First-principles data

Ga₇PAs₂Sb₄ (R3m) | PET-OMAD-S (machine-learned potential) | lowest zone-center optical phonon frequency (negative if imaginary): 27.23 cm^-1
B₃N₂As (R32) | rVV10 | K_0: 57 GPa
GeSn₆C (R3m), at p = 8 GPa | r2SCAN meta-GGA | volumetric strain: -12.55 %
InAl4BAs6 (Cm) | DFT (PBEsol) (remark: doubtful: the gap is so narrow that the bands may be inverted) | m_h* (harmonic average over directions): 0.148 m0
intermetallic Ag₁₀Au₂In₃Sn (Pmmm) | MACE-MPA-0 (machine-learned potential) (remark: without LO-TO splitting) | highest optical phonon frequency at Γ: 137 cm^-1
C₁₀H₄F₂O₂S (Pnma), at p = 6 GPa | HSE06+D3 | calculated direct gap E_g,dir: 4.310 eV | m_h* (harmonic average over directions): 2.678 m0
Sr₃HfTiMnO₉ (P3m1) | DFT (PBEsol) (remark: doubtful) | effective mass of electrons: 0.69 m0
C4H12Br6O4Ta2 (P-1) | HSE06+D3(BJ) | lowest zone-center optical phonon frequency (negative if imaginary): 27.92 cm^-1
ZnMnSi (P4/nmm) | MS2 (remark: not the ground state) | calculated electronic band gap: 0.00 eV
fcc Co, under uniaxial strain of -3% in the [001] direction | DFT-LDA | near-Fermi-level density of states (DOS, window half-width ≈ 0.2 eV): 1.352 states/eV per atom | mean Fermi speed: 3.299 10⁵ m/s | spin polarisation near the Fermi level: -43.60 % | highest spin moment of any atom: 1.473 μ_B | strain energy E_s: 6.264 meV per atom | σ (uniaxial, tension positive): -5.962 GPa; vs observed: Co (cubic close-packed (fcc), nanocrystalline, Fm-3m): ordered moment = 1.8 μB (film, 21.6 nm, for Co, 300 K, SQUID magnetometry)
HfZr3TiO10 (R3m) | r2SCAN meta-GGA | calculated direct gap E_g,dir: 2.503 eV
BiPO₄ (Cmcm) | DFT (PBEsol) | volume per atom: 14.3 Å³/atom; vs observed: BiPO4 (P21/m): volume = 13.44 Å³/atom (diffraction)
SrHfPb₂O₆ (strontium hafnium lead oxide) (F-43m) | HSE06 hybrid DFT | formation energy: -2.15 eV per atom
GdYP2 (R-3m) | DFT (PBEsol) | volume per atom: 22.3 Å³/atom
intermetallic TiTaCo (Fmmm), (010) biaxial strain, ε = +3% | r2SCAN meta-GGA | a-axis lattice constant: 5.189 angstrom | unit-cell edge length b: 8.106 angstrom | unit-cell parameter c: 8.726 angstrom | density ρ: 10.41 g cm⁻³ | mean distance to the closest neighbouring atom: 2.556 angstrom | min. Co–1NN distance: 2.522 angstrom
Cd4ZnSTe4 (Cm) | r2SCAN meta-GGA | calculated direct gap E_g,dir: 1.084 eV
chalcopyrite AgGaS₂ | r2SCAN meta-GGA | calculated electronic band gap: 1.54 eV; vs observed: band gap = 2.62 eV (298 K)
RuNiSi (ruthenium nickel silicide) (P4/nmm) | rMS-RPBEl | near-Fermi-level density of states (DOS, window half-width ≈ 0.2 eV): 0.737 states/eV per atom | spin polarisation near the Fermi level: -24.20 % | highest spin moment of any atom: 0.985 μ_B
Sr₂CuF₆ (strontium copper fluoride) (Cmce), under uniaxial strain of +0.5% in the [100] direction | PET-OMat-S (machine-learned potential) | strain energy E_s: 0.111 meV per atom | σ (uniaxial, tension positive): 0.458 GPa
intermetallic Ag₇Cu (Fm-3m) | GFN1-xTB (tight binding) | lowest zone-center optical phonon frequency (negative if imaginary): 51.60 cm^-1
Al₂GaS₃ (aluminum gallium sulfide) (C2/m) | PET-OMAD-S+D3(BJ) (machine-learned potential) | volume per atom: 20.3 Å³/atom
SnNbMo₂S₈ (tin niobium molybdenum sulfide) (P-6m2) | GFN1-xTB (tight binding) | near-Fermi-level density of states (DOS, window half-width ≈ 0.4 eV): 0.266 states/eV per atom
Sr2IrO4 (I4/mmm) | RPA@r2SCAN | formation energy: -2.12 eV per atom
Ag7Cd (Fm-3m), on the lattice of Ag7In | r2SCAN+rVV10 | near-Fermi-level density of states (DOS, window half-width ≈ 0.2 eV): 0.279 states/eV per atom